{"formula": "Cd3 S2 Se1", "sg": "P3m1", "case": "neutral Cd interstitial (Cdᵢ), 36-atom supercell", "xc": "DFT-HSE06", "remark": "doubtful: the step to a band edge, which was taken from another method's bands, may not hold here", "computed occupied-unoccupied gap [eV]": 0.459}
{"formula": "AlBCO", "sg": "P3m1", "xc": "rev-vdW-DF2", "electron effective mass [mₑ]": 0.51}
{"formula": "Hf1 N5 Nb2 Ti2", "sg": "C2/m", "case": "neutral Hf antisite on the Nb site (Hf(Nb)), 30-atom supercell", "xc": "DFT-PBE", "near-Fermi-level density of states (DOS, window half-width ≈ 0.4 eV) [states/eV per atom]": 0.390}
{"formula": "LiCo2", "sg": "P63/mmc", "case": "Fe substituting for Co (site 1 of 2), 1 in 24", "xc": "MACE-MPA-0 (machine-learned potential)", "substitutional energy [eV]": 0.09}
{"formula": "potarite (PdHg)", "sg": "P4/mmm", "xc": "DFT-PBE", "V/N [A^3/atom]": 18.2, "measured": "volume 16.91 Å³/atom (diffraction)"}
{"formula": "Cd1 Pb1 Te2", "sg": "R3m", "case": "nanosheet, number of layers: 1", "xc": "PBEsol+D3", "remark": "doubtful", "ionisation energy [eV]": 5.29}
{"formula": "ordered Ga₀.₅Al₀.₅As", "sg": "Cm", "case": "neutral vacancy on the As sublattice (V(As)) (site 6 of 6), 36 atoms per supercell, pure elements as reference", "xc": "MS2", "remark": "doubtful: it includes the strain energy of another functional's geometry", "defect formation energy [eV]": 3.68}
{"formula": "NdMn6Si3Ge3", "sg": "P3m1", "xc": "DFT-PBE", "volumetric mass density [g/cm³]": 7.037, "average nearest-neighbor distance ⟨dNN⟩ [Å]": 2.502, "unit-cell edge length a [Å]": 5.124, "unit cell dimension c [Å]": 8.055, "Ge–neighbour distance averaged over the 6 closest atoms [Å]": 2.548, "Si–neighbour distance averaged over the 6 closest atoms [Å]": 2.541}
{"formula": "ordered Zr₀.₅Ti₀.₅O₂", "sg": "P2/c", "case": "(001) slab, slab thickness = 10.3 Å", "xc": "DFT-PBE", "ionisation energy [eV]": 6.18}
{"formula": "SnSi5", "sg": "P2/m", "case": "neutral O interstitial, 24-atom cell, Sn-rich", "xc": "DFT-PBE", "remark": "doubtful", "defect formation energy [eV]": -3.12}
{"formula": "ordered Cs₀.₂₅Rb₀.₇₅", "sg": "Fm3̄m", "case": "(110) slab, slab thickness = 16.0 Å", "xc": "DFT-PBEsol", "average nearest-neighbor distance ⟨dNN⟩ [Å]": 4.875, "film thickness t from the outermost nuclear positions [Å]": 12.75, "smallest interatomic separation [Å]": 4.829}
{"formula": "Mo1 N2 V1", "sg": "P6̄m2", "case": "(112̄0) slab, slab thickness = 4.2 Å", "xc": "DFT-PBEsol", "near-Fermi-level density of states (DOS, window half-width ≈ 0.2 eV) [states/eV per atom]": 0.605}
{"formula": "Ba2 F8 Fe1 Ni1", "sg": "Cm", "xc": "DFT-PBEsol", "V/N [A^3/atom]": 14.6}
{"formula": "Ge1 O8 Si1 Sn2", "sg": "Immm", "xc": "DFT-PBEsol", "K0 [GPa]": 225}
{"formula": "Cd1 Ga1 In1 Se4", "sg": "I4̄", "xc": "DFT-PBE", "polycrystalline transverse sound velocity [km/s]": 1.797, "elastic Debye temperature θD [K]": 194.7}
{"formula": "Co1 Ni1 O6 Ti2", "sg": "R3", "case": "neutral Co antisite on the Ti site (Co(Ti)) (site 1 of 2), 40-atom supercell", "xc": "r²SCAN+rVV10", "remark": "not the ground state; doubtful", "computed largest spacing between adjacent energy levels near the Fermi level [eV]": 1.105}
{"formula": "fcc Ir", "xc": "DFT-PBE", "near-Fermi-level density of states (DOS, window half-width ≈ 0.4 eV) [states/eV per atom]": 0.999}
{"formula": "Mo1 S1 Se1", "sg": "P6̄m2", "case": "P substitutional on Se (P(Se)), site fraction 1/8", "xc": "r²SCAN+rVV10", "remark": "doubtful", "total spin moment per cell [μB]": 0.124, "largest local magnetic moment (spin contribution) [μB]": 0.020}
{"formula": "Al5 Cu1", "case": "(001)-oriented film, thickness ≈ 13 Å, indexed as {111} in the underlying cubic cell", "xc": "DFT-PBEsol", "near-Fermi-level density of states (DOS, window half-width ≈ 0.2 eV) [states/eV per atom]": 0.379}
{"formula": "Ag2 Sn2 Sr1", "sg": "I4/mmm", "case": "(100) slab, slab thickness = 4.6 Å", "xc": "DFT (LDA)", "average nearest-neighbor distance ⟨dNN⟩ [Å]": 2.807, "film thickness t from the outermost nuclear positions [Å]": 2.976, "smallest interatomic separation [Å]": 2.720}
{"formula": "Ga2 S3", "sg": "Imm2", "case": "(110) slab, slab thickness = 13.7 Å", "xc": "DFT-r2SCAN", "remark": "doubtful: it includes the strain energy of another functional's geometry", "surface formation energy [J m⁻²]": 0.47}
{"formula": "6H-SiC", "sg": "P6₃mc", "case": "Bi substitutional on Si (Bi(Si)) (site 3 of 3), site fraction 1/24", "xc": "DFT-PBE", "computed largest spacing between adjacent energy levels near the Fermi level [eV]": 1.863, "computed occupied-unoccupied gap [eV]": 0.000, "measured": "undoped SiC (6H, P63mc): band gap 3.05 eV (298 K)"}
{"formula": "Al1 Ga1 In1 Sb3", "sg": "Imm2", "xc": "PET-MAD-S 1.6+D3(BJ) (machine-learned potential)", "E_f [eV atom⁻¹]": -0.20}
{"formula": "Co7 Rh3 Ru2", "sg": "P321", "xc": "DFT-PBEsol", "E_f [eV atom⁻¹]": 0.11}
{"formula": "Cd3 Hg1 S1 Se2 Te1", "sg": "Cm", "xc": "DFT-PBEsol", "Te–neighbour distance averaged over the 4 closest atoms [Å]": 2.765, "Se–neighbour distance averaged over the 4 closest atoms [Å]": 2.651}
{"formula": "In2GaAs2Sb", "sg": "P3m1", "case": "(11-20) surface, 6.6 Å film", "xc": "DFT (LDA)", "E_vac − E_CBM [eV]": 4.56}
{"formula": "CuPt-ordered InGaP2", "sg": "R3m", "xc": "DFT-r2SCAN", "remark": "doubtful: it includes the strain energy of another functional's geometry", "E_f [eV atom⁻¹]": -0.41}
{"formula": "B2 C1 Ni2 Y1", "sg": "I4/mmm", "case": "(100) slab, slab thickness = 3.5 Å", "xc": "PBE+rVV10L", "near-Fermi-level density of states (DOS, window half-width ≈ 0.2 eV) [states/eV per atom]": 0.553}
{"formula": "mixed-valence perovskite CsAuCl₃", "case": "neutral O interstitial (Oᵢ), 30 atoms per supercell, pure elements as reference", "xc": "DFT-r2SCAN", "remark": "doubtful: it includes the strain energy of another functional's geometry", "defect formation energy [eV]": 1.33}
{"formula": "Ba1 Bi1 Ga1 O2 Sr5", "sg": "P4/mmm", "xc": "DFT-PBE", "remark": "doubtful: the cell and its end members may not have kept one structure", "mixing enthalpy with respect to P4/mmm Ba₆GaBiO₂ and P4/mmm Sr₆GaBiO₂ [meV/atom]": 12.88}
{"formula": "Be1 Hg2 Te5 Zn2", "sg": "R3m", "xc": "PET-MAD-S 1.6+D3(BJ) (machine-learned potential)", "VRH shear modulus G [GPa]": 19.87, "E_Hill [GPa]": 52.20, "C11 [GPa]": 72.97, "C12 [GPa]": 30.29, "C13 [GPa]": 30.11, "C33 [GPa]": 95.96}
{"formula": "berndtite (SnS₂)", "sg": "P3̄m1", "case": "nanosheet, 2 layers thick", "xc": "DFT (LDA)", "remark": "doubtful: differences from other cells or methods may come from unequal k-meshes, smearings or other settings", "electron effective mass [mₑ]": 0.37}